{"compound": "SrAu2Se4", "space_group": "I41/a", "method": "HSE06@PBE", "calculated E_gap [eV]": 1.0}
{"compound": "HgF2", "space_group": "Fm-3m", "method": "PW91", "calculated E_gap [eV]": 1.1}
{"compound": "rock-salt RbBr", "method": "DFT-r2SCAN", "calculated E_gap [eV]": 4.7, "experiment": "band gap 7.7 eV (single crystal)"}
{"compound": "SiGe2C", "space_group": "P-4m2", "system": "+0.5% uniaxial strain along [100]", "method": "GFN1-xTB (tight binding)", "calculated E_gap [eV]": 0.0}
{"compound": "W3MoSSe7", "space_group": "P3m1", "system": "+2% biaxial strain in the (0001) plane, other dimensions held", "method": "rev-vdW-DF2", "calculated E_gap [eV]": 0.6}
{"compound": "Cs2RbF3", "space_group": "I4/mmm", "method": "HSE06@PBE", "calculated E_gap [eV]": 7.2}
{"compound": "AlB3N4", "space_group": "P-6m2", "method": "DFT-HSE06", "calculated E_gap [eV]": 4.8}
{"compound": "Mg3SSe2", "space_group": "Imm2", "method": "HSE06@PBE", "calculated E_gap [eV]": 3.5}
{"compound": "CuSbS2", "space_group": "Pnma", "system": "+5.4% shear strain between [100] and [001]", "method": "DFT-HSE06", "calculated E_gap [eV]": 1.4, "experiment": "CuSbS2 (Pnma): optical gap 1.4 eV (taken as an indirect edge, at an unstated temperature, by diffuse reflectance, on a powder)"}
{"compound": "TaLiS2", "space_group": "P63/mmc", "method": "DFT-HSE06", "calculated E_gap [eV]": 0.6}
{"compound": "Al2SeS", "space_group": "P-6m2", "method": "PBE+D3", "calculated E_gap [eV]": 1.3}
{"compound": "GeSi5", "space_group": "Pmma", "system": "-0.8% uniaxial strain along [010]", "method": "GLLB-SC", "remark": "doubtful: the k-points may have missed a band edge, or a crossing of bands", "calculated E_gap [eV]": 0.9}